Computed values

When ordered Sn0.25Ge0.25Si0.5O2 (P2/m, monoclinic) (+2.4% equibiaxial strain in (001)) is calculated with rigid-ion Morse (force field), the volume is 9.7 Å³/atom.

When InAgSi2O6 (I-42m, tetragonal) is calculated with r²SCAN, the lattice constant a is 5.027 Å, the lattice constant c is 7.258 Å, the density is 6.787 g/cm³ and the mean distance to the nearest neighbour is 1.913 Å.

When V6SiAs (Pm-3, cubic) (-0.5% uniaxial strain parallel to [001]) is calculated with GGA-PBEsol, the density of states within about 0.2 eV of the Fermi level is 1.067 states/eV per atom.

We ran GGA-PBE on an isolated sheet of ordered Sn0.25Ge0.75Se (biaxial in-plane strain ε = -0.8%) (remark: doubtful) and found that its ionization potential is 4.31 eV.

Experiment gives NaNbO3 (Pm-3m) a volume of 12.24 Å³/atom (diffraction). When NaNbO3 (sodium niobate) (Pm-3m, cubic) is calculated with GGA-PBE, the volume is 12.6 Å³/atom.

Experiment gives BPO4 (I-4) a volume of 10.38 Å³/atom (diffraction). When cristobalite-type boron phosphate (I-4, tetragonal) is calculated with DFT-LDA, the volume is 10.2 Å³/atom.

When wurtzite Si0.5Ge0.5 (-1.5% uniaxial strain parallel to [11-20]) is calculated with vdW-DF-C09, the theoretical smallest direct gap is 0.447 eV.

We ran MACE-MPA-0 (machine-learned potential) on InSn (P6_3/mmc, hexagonal) (-1% equibiaxial strain in (11-20)) and found that its lowest optical phonon at the zone centre (negative if imaginary) is 63.27 cm⁻¹.